| crystal | space group | case | method | remark | result | measured |
|---|---|---|---|---|---|---|
| Cu2ZnGeSe4 | I-4 | - | PBE+D3(BJ) | - | computed energy gap 0.00 eV | band gap 1.38 eV (powder, diffuse reflectance) |
| HfO2 | Pca21 | +3% biaxial strain in the (001) plane, other dimensions held | HSE06 | - | computed Eg^dir 6.330 eV | unstrained HfO2 (monoclinic, P21/c): smallest direct gap 5.61 eV (powder, 300 K, diffuse reflectance) |
| HfTiSi2O8 | I-4m2 | - | SevenNet-0 (machine-learned potential) | - | cell volume per atom 10.5 Å3/atom | - |
| Mo2Ni | P-3m1, trigonal | - | r²SCAN | - | E_form 0.32 eV/atom | - |
| Si4Ta2TiZr | Pmm2, orthorhombic | - | PET-OMAD-S (machine-learned potential) | doubtful: it relaxed to a cell whose proportions differ from the given one's by over 8% | bulk modulus B0 149 GPa | - |
| GeSi2 | P-3m1, trigonal | (0001) in-plane biaxial strain of +2% | PBE | - | computed energy gap 0.49 eV | - |
| MoSSe3W | P3m1, trigonal | - | PBE+D3(BJ) | - | crystal density 7.952 g/cc; mean nearest-neighbor separation 2.488 Å; a 3.243 Å; cell length c 12.58 Å; mean distance d_avg of the 6 nearest atoms from the Mo site 2.519 Å | - |
| O4PSc | P3121, trigonal | under 15 GPa pressure | PBE | - | computed Eg^dir 3.638 eV | - |
| BiO6Pb2Sc | Amm2, orthorhombic | - | TPSS | - | cell volume per atom 14.9 Å3/atom | - |
| C5Ta4V | R-3m, rhombohedral | (0001) plane strained biaxially by +2%, remaining dimensions unchanged | PBE | - | near-Fermi-level density of states (DOS, window half-width ≈ 0.2 eV) 0.415 states/eV per atom; strain energy per atom 18.89 meV per atom; mean biaxial stress (tension positive) 13.38 GPa | - |
| HfN4Ti3 | Cmmm, orthorhombic | - | PET-OMat-S (machine-learned potential) | - | cell volume per atom 10.2 Å3/atom | - |
| Al3In5N8 | C2/m, monoclinic | (010) in-plane biaxial strain of +1% | r²SCAN | - | cell volume per atom 11.2 Å3/atom | - |